Crystal  Symmetry  Functional  Remark  Result  observed
Ga5AlP3Sb3  P3m1  PET-OMat-S (machine-learned potential)  -  elastic constant C44 26.63 GPa; Poisson's ratio (Hill average) 0.264; Vickers hardness (empirical estimate) 4.720 GPa  -
HfNb2  P-3m1  PET-OMAD-S (machine-learned potential)  -  elastic constant C44 26.41 GPa  -
NiCuAl  P3m1  EAM (force field)  doubtful: it relaxed to a cell whose proportions differ from the given one's by over 8%  elastic constant C44 20.82 GPa  -
trirutile MgSb2O6  -  DFT (PBEsol)  -  elastic constant C44 96.92 GPa; Poisson's ratio (Hill average) 0.266; longitudinal speed of sound in a polycrystal 7.134 km/s; transverse speed of sound in a polycrystal 4.030 km/s; elastic Debye temperature 594.2 K  -
Ni  Fm-3m  DFT (PBEsol)  -  elastic constant C44 153.7 GPa; largest spin moment on one atom 0.675 μB; Poisson's ratio (Hill average) 0.292; longitudinal speed of sound in a polycrystal 6.363 km/s; transverse speed of sound in a polycrystal 3.448 km/s; elastic Debye temperature 525.0 K  C44 125 GPa (cubic, single crystal, 298 K), ordered moment 0.6 μB (fcc, for Ni, 0 K, neutron diffraction), Poisson's ratio 0.31 (polycrystal, 295 K), longitudinal speed of sound 5600 m/s (298 K), transverse speed of sound 2990 m/s, Debye temperature 450 K (fcc)
PbAs2O6  P-31m  DFT (PBE)  -  elastic constant C44 42.93 GPa; Poisson's ratio (Hill average) 0.292; longitudinal speed of sound in a polycrystal 5.435 km/s; transverse speed of sound in a polycrystal 2.943 km/s; elastic Debye temperature 409.4 K  -
ScAlO3  R3c  rigid-ion Morse (force field)  -  elastic constant C44 95.62 GPa; Poisson's ratio (Hill average) 0.285; longitudinal speed of sound in a polycrystal 9.433 km/s; transverse speed of sound in a polycrystal 5.173 km/s; elastic Debye temperature 796.0 K  ScAlO3 (Pnma): transverse speed of sound 4.86 km/s (polycrystal, bulk density 4.15 g/cm3); ScAlO3 (perovskite, Pnma): longitudinal speed of sound 10.08 km/s (isotropic aggregate)
MnSiSb2  P3m1  PET-OMat-S (machine-learned potential)  -  elastic constant C44 4.37 GPa  -